- KNaNb2O6 (KNN) (R3m, No. 160): SevenNet-l3i5 (machine-learned potential) elastic constant C44 11.05 GPa, highest Gamma-point phonon wavenumber of the calculated cell 883.4 cm⁻¹, ν_VRH 0.412, longitudinal acoustic velocity (polycrystalline average) 5.863 km/s, polycrystalline shear wave velocity 2.268 km/s, elastic-constant Debye temperature TD 322.7 K; vs experiment: KNaNb2O6 (alloy, Amm2): Debye temperature = 513.1 K (from elastic constants, ultrasonic interferometry at 2.7-10.8 GPa)
- LaAu4Sn (P6/mmm): PET-OMat-S (machine-learned potential) elastic constant C44 10.17 GPa, ν_VRH 0.425, longitudinal acoustic velocity (polycrystalline average) 2.800 km/s, polycrystalline shear wave velocity 1.009 km/s, elastic-constant Debye temperature TD 120.5 K
- CuTa8 (I4/mmm, No. 139): PET-OMat-S (machine-learned potential) elastic constant C44 62.93 GPa, ν_VRH 0.378, longitudinal acoustic velocity (polycrystalline average) 3.980 km/s, polycrystalline shear wave velocity 1.760 km/s, elastic-constant Debye temperature TD 227.1 K
- InAu2Mg4 (R-3m, No. 166): PET-MAD-S 1.6 (machine-learned potential) elastic constant C44 20.43 GPa, ν_VRH 0.361, longitudinal acoustic velocity (polycrystalline average) 3.521 km/s, polycrystalline shear wave velocity 1.644 km/s, elastic-constant Debye temperature TD 202.5 K
- BaRuF6 (R-3m): PBEsol elastic constant C44 14.67 GPa, maximum site-projected spin moment 1.253 μB, ν_VRH 0.350, longitudinal acoustic velocity (polycrystalline average) 3.955 km/s, polycrystalline shear wave velocity 1.898 km/s, elastic-constant Debye temperature TD 261.2 K
- Au4PdSr (P-6m2, No. 187): PET-OMat-S (machine-learned potential) elastic constant C44 29.63 GPa, ν_VRH 0.349, longitudinal acoustic velocity (polycrystalline average) 3.269 km/s, polycrystalline shear wave velocity 1.574 km/s, elastic-constant Debye temperature TD 190.3 K
- MoHf4 (I4/m, No. 87): MACE-MPA-0 (machine-learned potential) elastic constant C44 38.19 GPa, ν_VRH 0.375, longitudinal acoustic velocity (polycrystalline average) 3.585 km/s, polycrystalline shear wave velocity 1.602 km/s, elastic-constant Debye temperature TD 195.3 K
- CdBe2S3 (I-4m2): PET-OMAD-S (machine-learned potential) elastic constant C44 44.85 GPa, ν_VRH 0.293, longitudinal acoustic velocity (polycrystalline average) 5.976 km/s, polycrystalline shear wave velocity 3.235 km/s, elastic-constant Debye temperature TD 416.4 K